Computed values

Experimentally, Sr2TiO4 (I4/mmm) has a highest zone-centre phonon of 578 cm⁻¹ (powder, Raman). According to r²SCANh, Ruddlesden-Popper Sr2TiO4 (I4/mmm) (remark: without LO-TO splitting) has a highest-frequency Γ mode without LO–TO splitting of 575 cm⁻¹.
As measured, GaTe (C2/m) has a highest zone-centre phonon of 280 cm⁻¹ (monoclinic layered, 300 K, Raman spectroscopy). At the PBE+D3 level, alpha-GaTe (remark: without LO-TO splitting) shows a highest-frequency Γ mode without LO–TO splitting of 277 cm⁻¹.
At the OFR2 level, CdSiP2 chalcopyrite (remark: without LO-TO splitting) shows a highest-frequency Γ mode without LO–TO splitting of 473 cm⁻¹.
According to BLYP, CdCl2 (R-3m) (remark: it relaxed far from the starting structure; without LO-TO splitting) has a highest-frequency Γ mode without LO–TO splitting of 202 cm⁻¹.
Experiment gives ZnSe (F-43m) a highest zone-centre phonon of 207 cm⁻¹ (zincblende, Raman scattering). At the vdW-DF2 level, sphalerite ZnSe (remark: without LO-TO splitting) shows a highest-frequency Γ mode without LO–TO splitting of 175 cm⁻¹.
Experiment gives CuInO2 (R-3m) a highest zone-centre phonon of 678 cm⁻¹ (3-layer polytype, powder, Raman). At the BEEF-vdW level, delafossite CuInO2 (R-3m) (remark: without LO-TO splitting) shows a highest-frequency Γ mode without LO–TO splitting of 615 cm⁻¹.
As measured, BaMoO4 (I41/a) has a highest zone-centre phonon of 892 cm⁻¹ (spontaneous Raman). According to r²SCANh, scheelite-type BaMoO4 (I41/a) (remark: without LO-TO splitting) has a highest-frequency Γ mode without LO–TO splitting of 928 cm⁻¹.
In the lab, FeSi (P213) shows a highest zone-centre phonon of 454 cm⁻¹ (cubic B20, single crystal, 4 K, far-infrared reflectivity). At the DFT-LDA level, naquite (FeSi) (remark: without LO-TO splitting) shows a highest-frequency Γ mode without LO–TO splitting of 485 cm⁻¹.
Experiment gives AgBr (Fm-3m) a highest zone-centre phonon of 79 cm⁻¹ (290 K, far-infrared reflection). At the HSE06+D3 level, B1 AgBr (remark: without LO-TO splitting) shows a highest-frequency Γ mode without LO–TO splitting of 90 cm⁻¹.
Experiment gives CaO (Fm-3m) a highest zone-centre phonon of 295 cm⁻¹ (infrared dielectric response). According to AM05, B1 CaO (remark: without LO-TO splitting) has a highest-frequency Γ mode without LO–TO splitting of 263 cm⁻¹.
According to revPBE, Ta2AlC MAX phase (P63/mmc) (remark: without LO-TO splitting) has a highest-frequency Γ mode without LO–TO splitting of 653 cm⁻¹.
Experiment gives KF (Fm-3m) a highest zone-centre phonon of 185.8 cm⁻¹. According to PET-OMAD, harmonic, on a structure that the potential relaxed and DFT didn't, KF (Fm-3m) (remark: without LO-TO splitting) has a highest-frequency Γ mode without LO–TO splitting of 174 cm⁻¹.
When BiMnO3 (C2/c) is measured, the highest zone-centre phonon is 635 cm⁻¹ (monoclinic distorted perovskite, single crystal, 300 K, Raman). According to r²SCAN+U, harmonic, BiMnO3 (C2/c) (remark: without LO-TO splitting) has a highest-frequency Γ mode without LO–TO splitting of 588 cm⁻¹.
When GaN (F-43m) is measured, the highest zone-centre phonon is 552 cm⁻¹. According to DFT (r2SCAN), beta-GaN (remark: without LO-TO splitting) has a highest-frequency Γ mode without LO–TO splitting of 546 cm⁻¹.
In experiments on BP (F-43m), the highest zone-centre phonon is 794 cm⁻¹ (zinc blende, 300 K, Raman scattering). At the vdW-DF3-opt2 level, c-BP (remark: without LO-TO splitting) shows a highest-frequency Γ mode without LO–TO splitting of 803 cm⁻¹.
Experiment gives ZrSnS3 (Pnma) a highest zone-centre phonon of 331.5 cm⁻¹ (single crystal, 5 K, Raman). According to vdW-DF-cx, ZrSnS3 (Pnma) (remark: without LO-TO splitting) has a highest-frequency Γ mode without LO–TO splitting of 334 cm⁻¹.
Experimentally, InN (F-43m) has a highest zone-centre phonon of 457 cm⁻¹ (film, Raman scattering). At the SCAN level, wurtzite InN (P63mc) (remark: without LO-TO splitting) shows a highest-frequency Γ mode without LO–TO splitting of 572 cm⁻¹.
As measured, YbTe (Fm-3m) has a zone-centre TO phonon of 98 cm⁻¹ (IR). According to RPBE, cubic YbTe (Fm-3m) (remark: without LO-TO splitting) has a highest-frequency Γ mode without LO–TO splitting of 100 cm⁻¹.
Experiment gives Mg (P63/mmc) a highest zone-centre phonon of 7.23 THz, or 241 cm⁻¹ (hcp, 290 K, Γ3+ mode, from force-constant fit to measured phonon data). According to OFR2, hcp Mg (P63/mmc) (remark: without LO-TO splitting) has a highest-frequency Γ mode without LO–TO splitting of 262 cm⁻¹.
When RbI (Fm-3m) is measured, the highest zone-centre phonon is 76 cm⁻¹ (film, far-infrared transmission). According to HSEsol, rocksalt RbI (Fm-3m) (remark: without LO-TO splitting) has a highest-frequency Γ mode without LO–TO splitting of 74 cm⁻¹.
At the MS2 level, 1T-TiSe2 (P-3m1) (remark: without LO-TO splitting) shows a highest-frequency Γ mode without LO–TO splitting of 309 cm⁻¹.
At the r²SCAN+D3 level, orthorhombic K4Nb6O17 (Pna21) (remark: without LO-TO splitting) shows a highest-frequency Γ mode without LO–TO splitting of 926 cm⁻¹.
At the PET-OMat, harmonic, on a structure that the potential relaxed and DFT didn't level, chalcopyrite AgGaTe2 (remark: without LO-TO splitting) shows a highest-frequency Γ mode without LO–TO splitting of 190 cm⁻¹.
Measurements on RbCl (Fm-3m) find a highest zone-centre phonon of 118 cm⁻¹ (film, far-infrared transmission). According to DFT (PBEsol), B1 RbCl (remark: without LO-TO splitting) has a highest-frequency Γ mode without LO–TO splitting of 113 cm⁻¹.
Measurements on KTaO3 (Pm-3m) find a highest zone-centre phonon of 838 cm⁻¹ (cubic perovskite, 295 K, infrared reflectance). According to PBE0, cubic KTaO3 (remark: without LO-TO splitting) has a highest-frequency Γ mode without LO–TO splitting of 529 cm⁻¹.
In the lab, WSe2 (P63/mmc) shows a highest zone-centre phonon of 310 cm⁻¹ (resonant Raman scattering). According to BEEF-vdW, 2H-WSe2 (P63/mmc) (remark: without LO-TO splitting) has a highest-frequency Γ mode without LO–TO splitting of 296 cm⁻¹.
At the rev-vdW-DF2 level, tetragonal Na3SbS4 (P-421c) (remark: without LO-TO splitting) shows a highest-frequency Γ mode without LO–TO splitting of 371 cm⁻¹.
In the lab, CoTiO3 (R-3) shows a highest zone-centre phonon of 695 cm⁻¹ (powder, Raman spectroscopy). According to BEEF-vdW, ilmenite CoTiO3 (remark: without LO-TO splitting) has a highest-frequency Γ mode without LO–TO splitting of 637 cm⁻¹.
Experiment gives BaWO4 (I41/a) a highest zone-centre phonon of 926 cm⁻¹ (scheelite, single crystal, 300 K, Raman scattering). According to B3LYP, scheelite-type BaWO4 (remark: without LO-TO splitting) has a highest-frequency Γ mode without LO–TO splitting of 937 cm⁻¹.
At the revPBE level, cubic EuF2 (Fm-3m) (remark: without LO-TO splitting) shows a highest-frequency Γ mode without LO–TO splitting of 253 cm⁻¹.
In experiments on TiS3 (P21/m), the highest zone-centre phonon is 562 cm⁻¹ (298 K, Ag mode, Raman). At the DFT (PBEsol) level, monoclinic TiS3 (P21/m) (remark: without LO-TO splitting) shows a highest-frequency Γ mode without LO–TO splitting of 537 cm⁻¹.
According to BEEF-vdW, rhombohedral RbClO3 (R3m) (remark: without LO-TO splitting) has a highest-frequency Γ mode without LO–TO splitting of 886 cm⁻¹.